| compound | space group | case | theory | remark | result | measured |
|---|---|---|---|---|---|---|
| NbMnPtAl | #216 | - | PBEsol | without LO-TO splitting | maximum zone-center phonon frequency (no LO-TO splitting) 289 cm^-1 | - |
| gamma-MnS | P63mc | spins parallel | rev-vdW-DF2 | - | V/N 22 A^3/atom | MnS (F-43m): volume = 21.95 Å³/atom (diffraction) |